{"compound": "trigonal Cs3F2O6ScSi2", "space_group": "P-3m1, #164", "method": "r²SCAN", "remark": "without LO-TO splitting", "top optical phonon [cm⁻¹]": 962}
{"compound": "triclinic OSSb2Se", "space_group": "P-1, #2", "method": "HSE06+D3", "remark": "without LO-TO splitting", "top optical phonon [cm⁻¹]": 642}
{"compound": "triclinic Ge5Mn4O20Ti3", "space_group": "P-1, #2", "method": "r2SCAN+U", "remark": "without LO-TO splitting", "top optical phonon [cm⁻¹]": 902}
{"compound": "pyrochlore Gd2O7Sn2", "method": "r²SCAN", "remark": "without LO-TO splitting", "top optical phonon [cm⁻¹]": 733, "measured": "highest zone-centre phonon = 741 cm⁻¹ (Raman)"}
{"compound": "VWSe2S2", "space_group": "P-6m2", "method": "r2SCAN+U+rVV10", "remark": "without LO-TO splitting", "top optical phonon [cm⁻¹]": 427}
{"compound": "K2PbF6", "space_group": "P-3m1", "method": "r2SCAN0", "remark": "without LO-TO splitting", "top optical phonon [cm⁻¹]": 557}
{"compound": "monoclinic ordered Hf0.3Ti0.7O2", "space_group": "P21/c, #14", "method": "HSE", "remark": "without LO-TO splitting", "top optical phonon [cm⁻¹]": 823}
{"compound": "tetragonal Ca3HgO12Ti4", "space_group": "P42212, #94", "method": "r2SCANh", "remark": "without LO-TO splitting", "top optical phonon [cm⁻¹]": 837}
{"compound": "triclinic Cl6Cu2Ga2Hg3S2", "space_group": "P-1, #2", "method": "HSEsol", "remark": "without LO-TO splitting", "top optical phonon [cm⁻¹]": 418}
{"compound": "TiV2O6", "space_group": "C2/m", "method": "r2SCAN+U", "remark": "without LO-TO splitting", "top optical phonon [cm⁻¹]": 899}
{"compound": "LaGdCuTiO6", "space_group": "P21", "method": "r2SCAN+U", "remark": "without LO-TO splitting", "top optical phonon [cm⁻¹]": 744}
{"compound": "orthorhombic CsGaHf2O6", "space_group": "Immm, #71", "method": "r2SCANh", "remark": "without LO-TO splitting", "top optical phonon [cm⁻¹]": 721}
{"compound": "monoclinic NbO6TiV", "space_group": "P21, #4", "method": "r²SCAN", "remark": "without LO-TO splitting", "top optical phonon [cm⁻¹]": 822}
{"compound": "cubic C3Si4", "space_group": "I213, #199", "method": "r2SCANh", "remark": "without LO-TO splitting", "top optical phonon [cm⁻¹]": 876}
{"compound": "monoclinic F2MgO2Ti", "space_group": "Pc, #7", "method": "r2SCANh", "remark": "without LO-TO splitting", "top optical phonon [cm⁻¹]": 846}
{"compound": "ZnGeAsP", "space_group": "Cc", "method": "r2SCANh", "remark": "without LO-TO splitting", "top optical phonon [cm⁻¹]": 384}